Simulation summary

Calculations on LaTi2Ga2Sb (P4mm) (at 2 GPa) with GGA-PBE yield an a-axis lattice constant of 4.096 Å, a lattice parameter c of 7.803 Å, a ρ of 6.290 g/cm^3, an average nearest-neighbor distance of 2.784 Å and a mean bond length between the La site and its 5 nearest neighbours of 3.131 Å.

Calculations on tetragonal YTaO4 (yttrium tantalate) (P-4m2) with MACE-MPA-0 (machine-learned potential) yield a cell volume per atom of 11.7 Å^3/atom. When YTaO4 (P2/c) is measured, the volume is 12.22 Å³/atom (diffraction).

Calculations on cubic InB3P4 (P-43m) ([111] axis strained uniaxially by +0.8%) with GGA-PBE yield an E_strain of 0.586 meV/atom and a uniaxial stress σ (positive in tension) of 1.669 GPa.

Calculations on trigonal TiWN2 (P-3m1) (at 15 gigapascals) with PET-MAD-S 1.6 (machine-learned potential) yield a cell volume per atom of 9.4 Å^3/atom.

With GGA-PBEsol, we obtain for ZrHfO4 (P-4m2) a bulk elastic modulus of 195 GPa.

With CHGNet 0.3.0 (machine-learned potential), we obtain for ZnNi2O4 spinel ((111) biaxial strain, ε = +1%) an E_strain of -0.838 meV/atom and a mean in-plane normal stress in the tension-positive convention of 1.355 GPa.

Calculations on ZrCuSiAs-type LaMnAsO (P4/nmm) (at 4 gigapascals) with r²SCAN yield a cell volume per atom of 18.3 Å^3/atom.

Calculations on cubic potassium antimonide (Fm-3m) with PBE+D3 (remark: doubtful) yield a hole effective mass (harmonic mean over directions) of 0.422 mₑ.

Calculations on rhombohedral GaAlSb2 (R3m) with GLLB-SC yield a hole effective mass (harmonic mean over directions) of 0.085 mₑ.

With GGA-PBE, we obtain for zinc-blende copper(I) chloride (F-43m) a ρ of 4.084 g/cm^3, an average nearest-neighbor distance of 2.356 Å, an a-axis lattice constant of 5.440 Å and a mean bond length between the Cl site and its 4 nearest neighbours of 2.356 Å. In experiments on it, the density is 4.14 g/cm³ (nantokite, measured specific gravity) and a = 5.416 Å (sphalerite, 298 K).

With GGA-PBEsol, we obtain for a sheet of VSeTe (+0.5% biaxial strain in its plane) an IP of 5.33 eV.

With GGA-PBEsol, we obtain for orthorhombic HfVN2 (Imm2) (using the NbVN2 cell parameters) an average nearest-neighbor distance of 2.089 Å and a mean bond length between the Hf site and its 6 nearest neighbours of 2.152 Å.